cubic perovskite lead metastannate by DFT (PBEsol) → calculated lowest direct band-gap energy E<sub>dir</sub> 2.587 eV [lab value: PbSnO3 (Fd-3m): band gap = 2.8 eV (powder, UV-vis diffuse reflectance)]
CsPbClBr<sub>2</sub> (#123), -4.5% [100] uniaxial strain by PET-OMAD-S (machine-learned potential) → E<sub>strain</sub> 15.04 meV atom⁻¹, longitudinal stress in uniaxial tension (+) or compression (−) -2.967 GPa
ordered W<sub>0.5</sub>Mo<sub>0.5</sub>S<sub>2</sub> (#187), pressure: 3 GPa by rev-vdW-DF2 → calculated lowest direct band-gap energy E<sub>dir</sub> 1.622 eV [lab value: W0.5Mo0.5S2 (alloy, P63/mmc) at ambient pressure: smallest direct gap = 1.92 eV (80 K, reflectance)]
PbGeO<sub>2</sub> (#129) by rev-vdW-DF2 → mean atomic volume 18 A^3/atom
CdMnS<sub>2</sub> (#8) by r2SCAN meta-GGA → mean atomic volume 24 A^3/atom
Heusler FeCo<sub>2</sub>Si, (001) biaxial strain, ε = +1% by PW91 → mean Fermi velocity ⟨v<sub>F</sub>⟩ 2.412 10⁵ m/s, highest spin moment of any atom 2.649 μ_B [lab value: unstrained FeCo2Si (L2_1 full Heusler, Fm-3m): ordered moment = 2.6 μB (for Fe, 300 K, XMCD at L2)]
rutile germanium dioxide (#136) by PBE+D3 → mean atomic volume 10 A^3/atom [lab value: volume = 9.20 Å³/atom (diffraction)]
copper(I) telluride (#141) by PET-OMAD-S (machine-learned potential) → mean atomic volume 20 A^3/atom
wurtzite Si<sub>0.5</sub>Ge<sub>0.5</sub> (#186), (0001) biaxial strain, ε = +1% by DFT (PBEsol) → lattice parameter a 3.938 angstrom, c 6.419 angstrom, calculated density 3.880 g/cm³, mean distance to the closest neighbouring atom 2.409 angstrom, shortest Ge–X distance (X in the first shell) 2.409 angstrom, distance from Ge to its farthest first-shell neighbor 2.413 angstrom
Rh2CoPtAl4 (P4/mmm) by WC → DOS within ~0.2 eV of E<sub>F</sub> 0.466 states/eV per atom, spin polarization around the Fermi energy 17.94 %, highest spin moment of any atom 0.530 μ_B
V<sub>3</sub>W<sub>4</sub>N<sub>7</sub> (#156), +1.6% [0001] uniaxial strain by DFT (PBEsol) → DOS within ~0.4 eV of E<sub>F</sub> 0.424 states/eV per atom, E<sub>strain</sub> 5.491 meV atom⁻¹, longitudinal stress in uniaxial tension (+) or compression (−) 11.78 GPa
ordered SrHf<sub>0.5</sub>Zr<sub>0.5</sub>O<sub>3</sub> (#25), pressure: 12 GPa by r2SCAN meta-GGA (remark: doubtful) → hole effective mass (harmonic mean over directions) 1.205 m₀
hafnium silicate (#65), (100) biaxial strain, ε = +1.2% by DFT (PBE) (remark: without LO-TO splitting) → top zone-centre optical mode 814 1/cm [lab value: unstrained HfSiO4 (I41/amd): highest zone-centre phonon = 1018 cm⁻¹ (Raman spectroscopy)]
wurtzite aluminum arsenide, (0001) biaxial strain, ε = +1% by revPBE+D3(BJ) → E<sub>strain</sub> 2.334 meV atom⁻¹, ⟨σ<sub>∥</sub>⟩ (tension positive) 1.674 GPa
ordered Zr<sub>0.25</sub>Hf<sub>0.75</sub>Si (#6) by DFT-LDA → DOS within ~0.2 eV of E<sub>F</sub> 0.235 states/eV per atom
HfMoSe4 (P2/m), on the lattice of HfVSe4 by LDA (VWN) → magnetic moment per atom 0.0 μB per atom
Pt3In7 (Im-3m) by DFT-LDA → mean atomic volume 21 A^3/atom [lab value: volume = 20.95 Å³/atom (293 K, diffraction)]
AlP<sub>2</sub>N<sub>3</sub> (#12) by rev-vdW-DF2 → mean atomic volume 12 A^3/atom
V<sub>3</sub>Mn (#65) by DFT (PBEsol) → DOS within ~0.2 eV of E<sub>F</sub> 0.965 states/eV per atom, mean Fermi velocity ⟨v<sub>F</sub>⟩ 3.697 10⁵ m/s
trinickel boride (#62), pressure: 3 GPa by r2SCAN meta-GGA → DOS within ~0.4 eV of E<sub>F</sub> 0.823 states/eV per atom
bismuth telluride (#166), (0001) biaxial strain, ε = +2.4% by PBE+D3(BJ) → E<sub>strain</sub> 7.293 meV atom⁻¹, ⟨σ<sub>∥</sub>⟩ (tension positive) 1.406 GPa
CdZn3S4 (P3m1), +1% biaxial strain in the (0001) plane by HSE06 hybrid DFT → calculated lowest direct band-gap energy E<sub>dir</sub> 2.834 eV [lab value: Cd0.25Zn0.75S (alloy, P63mc): band gap = 3.2 eV (film, optical absorption)]
ordered In<sub>0.5</sub>Al<sub>1.5</sub>BN<sub>3</sub> (#8) by PBE0@PBE → calculated VBM–CBM gap 3.1 eV
HfNbTi<sub>2</sub>Si<sub>4</sub> (#47), (001) biaxial strain, ε = +1% by DFT (PBEsol) → mean atomic volume 15 A^3/atom